Simulation summary

formula  symmetry  case  theory  remark  result  experiment
Rb₂Si₄O₉  P1̄  temperature: 300  Boltzmann equation in PET-MAD, on a structure that the potential relaxed and DFT didn't  -  average lattice thermal conductivity at 300 K from the Boltzmann transport equation with a machine-learned potential 1.29 W m⁻¹ K⁻¹; maximum directional lattice thermal conductivity κ_lat at T = 300 K (BTE with MLIP force constants) 1.92 W m⁻¹ K⁻¹; lowest directional lattice thermal conductivity at 300 K from the Boltzmann transport equation with a machine-learning interatomic potential 0.57 W m⁻¹ K⁻¹; κ_L anisotropy (max/min) at 300 K from the phonon BTE with an ML potential 3.39; mean lattice contribution to the thermal conductivity at 300 K with all elements monoisotopic (Boltzmann equation, machine-learnt potential) 1.29 W m⁻¹ K⁻¹; MLIP-predicted mean relative line width of the phonon modes at 300 K from the Peierls-Boltzmann equation 6.47 %  -
FeMnP₄  P2/m  -  r2SCAN  -  E_f -0.4 eV per atom  -
LaAsS₃  Pna2₁  -  r²SCANh  -  calculated band-gap energy 1.9 eV  -
ScNbSe2  P63/mmc  -  r2SCAN  -  E_f -1.2 eV per atom  -
PbCu2GeS4  I-42m  -  HSE06  -  calculated smallest direct gap 2.41 eV; calculated band-gap energy (incl. SOC) 1.44 eV; ρ 5.22 g/cm³; decomposition energy ΔE_d (compound minus competing phases) 37 meV/atom  PbCu2GeS4 (P31): smallest direct gap = 1.78 eV (powder, diffuse reflectance), band gap = 1.55 eV (powder, diffuse reflectance)
WAl₂N₄  R3̄  -  r²SCAN, at 300 K with vibrations  -  r2SCAN volume at 300 K including vibrational effects 13.09 Å³/atom  -
Ta₂Hf₄C₅  R3̄m  -  r²SCAN+D4  -  shear modulus of elasticity 190 GPa; Young's modulus of elasticity 457 GPa  -
K₂W₂O₇ (potassium ditungstate)  P2₁/c  -  r²SCANh  without LO-TO splitting  highest-frequency Γ mode without LO–TO splitting 937 1/cm  -